Computed values

With optB88-vdW, we obtain for Y3CF5 (P-62m) (remark: doubtful: it includes the strain energy of another functional's geometry) a formation energy of -3.25 eV per atom. With PBE, we obtain for AlInCdO4 (R3m, rhombohedral) (P = 4.5 GPa) a calculated band gap Eg of 1.02 eV. With LDA, we obtain for PbAs2S2Te2 (R-3m, rhombohedral) a formation energy of -0.28 eV per atom. Calculations on TiNbN2 (P-6m2) (on the lattice of TiMoN2) with PBEsol yield an average nearest-neighbor distance of 2.133 Å and an average distance from the Nb site to its 6 nearest neighbors of 2.167 Å. Calculations on Ir5Ni3Ge4 (Pmm2) with PBEsol yield an average volume per atom of 13.4 A^3/atom. Calculations on rutile WO2 (under biaxial strain of +2.4% in the (001) plane) with PBEsol yield a ΔE vs. the undeformed cell of 26.17 meV atom⁻¹ and an average of the two in-plane principal stresses (tension taken as positive) of 15.78 GPa. With HSE06@PBE, we obtain for ZrHfO4 (P-4m2, tetragonal) (under biaxial strain of -1.6% in the (001) plane) a calculated direct gap Eg,dir of 6.488 eV. With SevenNet-l3i5 (machine-learned potential), we obtain for SnMgN2 (P3m1, trigonal) a G_Hill of 51.80 GPa, a Young's modulus E in the Hill approximation of 133.6 GPa, a second-order elastic constant C11 of 189.7 GPa, a second-order elastic constant C12 of 86.14 GPa, a second-order elastic constant C13 of 57.79 GPa and a second-order elastic constant C33 of 174.8 GPa. With PBE, we obtain for SnAg2Cd (Fm-3m, cubic) (remark: doubtful: the cell is unstable against strain in DFT) a second-order elastic constant C11 of 62.60 GPa, a second-order elastic constant C12 of 68.69 GPa and a second-order elastic constant C44 of 12.67 GPa. With LDA, we obtain for NbTlSe2Te2 (P-6m2, hexagonal) (remark: doubtful: it includes the strain energy of another functional's geometry) a formation energy of -0.11 eV per atom. Calculations on Rh5Mo (Cm, monoclinic) with PBEsol yield a calculated band gap Eg of 0.00 eV. Calculations on MnBaSb2 (I4/mmm, tetragonal) (under biaxial strain of +3% in the (001) plane) with PBEsol yield an average volume per atom of 29.6 A^3/atom. When unstrained MnBaSb2 (I4/mmm) is measured, the volume is 31.22 Å³/atom (diffraction). With PBE, we obtain for CaSO4 (F-43m, cubic) (remark: doubtful) a hole eff. mass (directional harmonic avg.) of 3.949 m₀. Calculations on TiO2 (P3121, trigonal) with rigid-ion Morse (force field) yield an average volume per atom of 19.2 A^3/atom. When TiO2 (P42/mnm) is measured, the volume is 10.39 Å³/atom (300 K, diffraction). With PBE, we obtain for SnHfO4 (Cmmm, orthorhombic) (under biaxial strain of +2% in the (001) plane) an average volume per atom of 13.0 A^3/atom. With r2SCAN, we obtain for Si7C (P-43m) a density of electronic states g(E) within roughly 0.2 eV on either side of the Fermi level of 0.035 states/eV per atom. Calculations on perovskite NiKF3 (under biaxial strain of -3% in the (001) plane) with r2SCAN yield a magnetic moment of 0.00 μB per atom. With PBE, we obtain for Pd2LaGe2 (I4/mmm, tetragonal) an average volume per atom of 20.1 A^3/atom. With HSE06@PBE, we obtain for SiO2 (Ima2, orthorhombic) a calculated direct gap Eg,dir of 7.646 eV. Measurements on SiO2 (P42/mnm) find an optical gap of 8.75 eV (single crystal, 290 K, optical absorption threshold). With PBE, we obtain for MoTaC2 (R-3m, rhombohedral) (P = 6 GPa) an average volume per atom of 10.6 A^3/atom. Calculations on NbTaCu6Se8 (P-42m, tetragonal) with PBE+rVV10L yield a hole eff. mass (directional harmonic avg.) of 0.592 m₀. Calculations on sphalerite (ZnS) (P = 6 GPa) with PBE yield an average volume per atom of 18.8 A^3/atom. When ZnS (F-43m) at ambient pressure is measured, the volume is 20.51 Å³/atom (diffraction). Calculations on RuZrSr3O7 (I4mm, tetragonal) with SevenNet-l3i5 (machine-learned potential) (remark: without LO-TO splitting) yield a highest Γ-point phonon frequency of 657 cm^-1. With PET-MAD-S 1.6 (machine-learned potential), we obtain for CoAuAs2 (P-3m1, trigonal) ((10-10) biaxial strain, ε∥ = +3%, ε⊥ = 0) (remark: doubtful: the cell's symmetry or starting geometry may have kept it from a lower structure) a ΔE vs. the undeformed cell of 23.18 meV atom⁻¹. With HSE06, we obtain for GaNbO4 (Cmmm) a calculated band gap Eg of 3.11 eV. With PBEsol, we obtain for HfGeSi4N8 (Pm, monoclinic) ((001) biaxial strain, ε∥ = +2.4%, ε⊥ = 0) an average nearest-neighbor distance of 1.782 Å, a shortest Hf–X distance (X in the first shell) of 1.965 Å and a largest Hf–ligand distance in the first coordination shell of 2.039 Å. Calculations on a 2D sheet of MoWS4 (uniaxial strain εxx = -0.75%, x ∥ shortest lattice vector) with PBE yield a lattice constant a of 3.162 Å, a b of 5.528 Å, an average nearest-neighbor distance of 2.412 Å, a geometric thickness (center to center of the outermost atoms) of 3.139 Å, a shortest Mo–X distance (X in the first shell) of 2.410 Å and a largest Mo–ligand distance in the first coordination shell of 2.423 Å. Calculations on Ti3P2S3 (P-62m, hexagonal) (under biaxial strain of -1% in the (0001) plane) with r2SCAN yield a density of electronic states g(E) within roughly 0.2 eV on either side of the Fermi level of 0.212 states/eV per atom. With r2SCAN, we obtain for ZrC (P63mc, hexagonal) (with the lattice vectors of SnC) an average nearest-neighbor distance of 2.179 Å and an average distance from the Zr site to its 4 nearest neighbors of 2.186 Å. Calculations on hexagonal NiSe (P63/mmc) with MACE-MPA-0 (machine-learned potential) yield an average volume per atom of 15.6 A^3/atom. Experimentally, it has a volume of 15.51 Å³/atom (diffraction). Calculations on AlIn4N3Sb2 (Cm, monoclinic) with PET-OMat-S (machine-learned potential) (remark: doubtful: it relaxed to a cell whose proportions differ from the given one's by over 8%) yield an average volume per atom of 21.0 A^3/atom. Calculations on MgCd2Te3 (I-4m2, tetragonal) with PBEsol yield an average volume per atom of 34.0 A^3/atom.